Calculated properties

formula; space group; case; functional; result; lab value
MgZnAs2; #29; -; r2SCAN+rVV10; "D_calc 4.81 g/cm³; E_coh 2.78 eV atom⁻¹"; -
layered LiCoO2; R-3m; -; r2SCANh; "theoretical direct gap Eg^dir 3.49 eV; D_calc 5.16 g/cm³"; density 5.16 g/cm³ (α-NaFeO2 type)
Sc3Os3Ge2B; Pnma; -; r2SCAN; "G 73 GPa; Young's modulus 192 GPa"; -
DyNbB4; #191; -; r2SCAN; "lowest principal value of ρe-ph at room temperature from the r2SCAN functional 6.97 uOhm cm; ρ_max/ρ_min over crystal directions in r2SCAN 2.04; phonon contribution to the resistivity at 77 K (Ziman formula, r2SCAN meta-GGA) 0.56 uOhm cm; phonon-limited (1/ρ)(dρ/dT) at room temperature from r2SCAN 0.507 % per K; Drude mean free time of electrons at room temperature from the r2SCAN functional 28.2 fs; intraband plasma energy at the r2SCAN level 4.54 eV"; -
Cs2ZnSnTe4; #15; temperature: 300; Boltzmann equation in r2SCAN+rVV10; "mean κ_lat at room temperature obtained by solving the phonon Boltzmann equation with r2SCAN force constants 0.25 W/(m K); minimum principal component of κph(300 K) from the BTE at the r²SCAN level 0.19 W/(m K); max/min LTC anisotropy at room temperature (DFT-r2SCAN + BTE) 1.61; mean relative phonon linewidth at room temperature (dispersion-corrected r2SCAN) 7.5 %; wave-like tunneling fraction of the lattice thermal conductivity at room temperature from r2SCAN with van der Waals corrections 50 %"; -
Ir2Pt6BeSi3; #115; (101) surface plane; r2SCAN; surface energy per unit area 2.07 J m-2; -
Mg2In4Se3S5; #8; -; ensemble Monte Carlo (on r2SCAN's valleys corrected by HSE06); "mean electron velocity over the first 50 nm of travel (E = 100 kV/cm) 2.82 10⁷ cm/s; electron drift velocity at 100 kV/cm 1.52 10⁷ cm/s"; -
SmMoO3; #62; -; r2SCAN+U; "G 71.9 GPa; Young's modulus 191 GPa"; -
RbTaO3; #160; (11-20) surface plane; r2SCAN; surface energy per unit area 0.95 J m-2; -
NaIn5Te8; #119; -; r2SCAN+rVV10; average volume per atom 36.2 Å³/atom; -
dolomite-type BaTi(BO3)2; R-3; -; r2SCANh; average volume per atom 12.0 Å³/atom; volume 11.92 Å³/atom (diffraction)
HgTe6; #5; -; phonons at Γ and the response to a field (r2SCAN+rVV10); "static relative permittivity supplied to AMSET 38.6; effective polar optical phonon energy 11 meV"; -
Ga2Al5P5S3; #26; (100) surface plane; r2SCAN; surface energy per unit area 0.58 J m-2; -
Sr3La2Al2O7(O2)2; #139; -; HSE06; theoretical direct gap Eg^dir 4.60 eV; -
HgSb2; #164; -; r2SCAN+rVV10; magnetization M 0.00 μ_B/atom; -
Bi4As4O11S; P-1; (010) surface; r2SCAN+D4; ionization potential 4.11 eV; -